First-principles data

With r2SCAN, we obtain for VLuS<sub>4</sub> (space group I4<sub>1</sub>/amd) (uniaxial [110] strain of -3%) an electron effective mass of 0.61 m_e. Calculations on SnCsI<sub>2</sub>Br perovskite (space group P4/mmm) ([100] axis strained by +1.5%, remaining dimensions unchanged) with PBE yield a calculated minimum direct energy gap of 0.179 eV. Experiment gives SnCsI2Br (alloy, Pm-3m) a band gap of 1.37 eV (film, optical absorption onset). With LDA, we obtain for Ag3Sn4 (space group I4/mmm) (remark: doubtful: it includes the strain energy of another functional's geometry) an E<sub>f</sub> of 0.05 eV/atom. With PET-OMAD-S (machine-learned potential), we obtain for HgAg (space group P2<sub>1</sub>3) a volume per atom of 19.3 A^3/atom.